Computed values

Bi6NaY (P4/mmm, No. 123), biaxially strained by -3% in the (001) plane by PET-OMAD-S (machine-learned potential) => volume per atom 29 A^3/atom
Ge2HfS8Zr (P2, No. 3) by MACE-MPA-0 (machine-learned potential) => lowest optical-branch frequency at the BZ center (negative for an imaginary mode) 37.74 cm-1
Mo3NbW2 (C2/m, No. 12) by PET-MAD-S 1.6 (machine-learned potential) => bulk modulus K 189 GPa
O2Si (I4/mmm, No. 139) by DFT (PBEsol) => theoretical band gap Eg 5.5 eV; vs experimental value: O2Si (phase not stated): band gap = 8.8 eV (approximate value)
HgSe6Zn5 (Pm, No. 6), biaxially strained by +1% in the (001) plane by Stillinger-Weber (force field) => strain energy 1.798 meV atom⁻¹, mean in-plane normal stress in the tension-positive convention 1.228 GPa
Se5TaV (I4mm, No. 107) by DFT (PBEsol) => ρ 4.099 g cm⁻³, average nearest-neighbour interatomic distance 2.336 angstrom, a-axis length 6.585 angstrom, unit-cell parameter c 11.71 angstrom, V-site bond length averaged over the 5 nearest neighbours 2.341 angstrom
Ag7As4Fe (C2/c, No. 15) by DFT (PBE) => maximum atom-resolved spin moment 2.830 μ_B
Ge5Si4Sn (Cm, No. 8), ε_[001] = +1.5%, uniaxial by GFN1-xTB (tight binding) => strain energy 1.795 meV atom⁻¹, uniaxial normal stress (compression negative) 1.627 GPa
Al8BSi5 (R-3m, No. 166) by PET-OMat-S (machine-learned potential) => bulk modulus K 67 GPa
AlAsInP (P3m1, No. 156), ε_[11-20] = +1.5%, uniaxial by PET-MAD-S 1.6 (machine-learned potential) (remark: without LO-TO splitting) => highest optical phonon frequency at Γ 370 cm-1
GaN (P-6m2, No. 187) by DFT (PBEsol) => volume per atom 10 A^3/atom; vs experimental value: GaN (P63mc): volume = 11.52 Å³/atom (diffraction)
Co2Si (P63/mmc), at 10 GPa by DFT (PBE) => a-axis length 3.852 angstrom, unit-cell parameter c 4.827 angstrom, ρ 7.814 g cm⁻³, average nearest-neighbour interatomic distance 2.287 angstrom, first-shell ⟨d⟩ at the Co site 2.463 angstrom; vs experimental value: Co2Si (Pnma) at ambient pressure: density = 7.28 g/cm³ (273 K)
Ge2SeSn2Te3 (Cm, No. 8), under uniaxial strain of -3% in the [001] direction, other dimensions fixed by revPBE => electron effective mass 0.19 m₀
IrO5W (Amm2, No. 38), +1.6% (001) biaxial strain, out-of-plane dimension fixed by DFT-LDA => theoretical band gap Eg 0.0 eV
Al2Ga2P3As (Pm) by PBE+D3 (remark: doubtful) => electron effective mass 0.30 m₀
Mg2S4SeZn3 (R3m, No. 160), ε_[11-20] = +1.5%, uniaxial by DFT (PBEsol) => electron effective mass 0.17 m₀
CGe7Pb2Si6 (P3m1, No. 156) by PET-OMat-S (machine-learned potential) => lowest optical-branch frequency at the BZ center (negative for an imaginary mode) 18.83 cm-1
BiLi2O6V (R3, No. 146) by MACE-MPA-0 (machine-learned potential) => lowest optical-branch frequency at the BZ center (negative for an imaginary mode) 114.3 cm-1
WMoS4, sheet, -1% biaxial strain in its plane by DFT (PBE) => lowest optical-branch frequency at the BZ center (negative for an imaginary mode) 144.8 cm-1
Hf2O6Sn (P-3m1, No. 164) by r2SCAN meta-GGA => harmonic mean of the directional hole effective masses 0.964 m₀
Al3Cu3Ni (Cm, No. 8) by PET-OMat-S (machine-learned potential) => lowest optical-branch frequency at the BZ center (negative for an imaginary mode) 102.6 cm-1
Al6Cu2Ru (I4/mmm, No. 139), at a pressure of 1.5 GPa by vdW-DF-cx => volume per atom 16 A^3/atom
Ni3Cu (Pmmm) by DFT (PBEsol) => volume per atom 11 A^3/atom
O6Si2Ti (C222, No. 21) by HSE03 => theoretical band gap Eg 5.8 eV